First-principles data

## mullite-type Bi2Al4O9, +6.75% shear strain between [001] and [010]
HSE06@PBE results
calculated bandgap: 4.01 eV

## hexagonal WS2 (P63/mmc), +3.6% biaxial strain in the (0001) plane, other dimensions held
PBEsol0 results
calculated bandgap: 1.74 eV
observed: WS2 (layered van der Waals crystal, P63/mmc): band gap = 1.4 eV (300 K, ionic liquid-gated ambipolar transistor transfer curves)

## BaCaSn2O6 (P4/mmm)
HSEsol results
calculated bandgap: 2.86 eV

## hexagonal VN (P63/mmc), +1% biaxial strain in the (0001) plane
RPBE results
calculated bandgap: 0.00 eV
observed: unstrained VN (NaCl type, Fm-3m): band gap = 0 eV (a metal, no gap)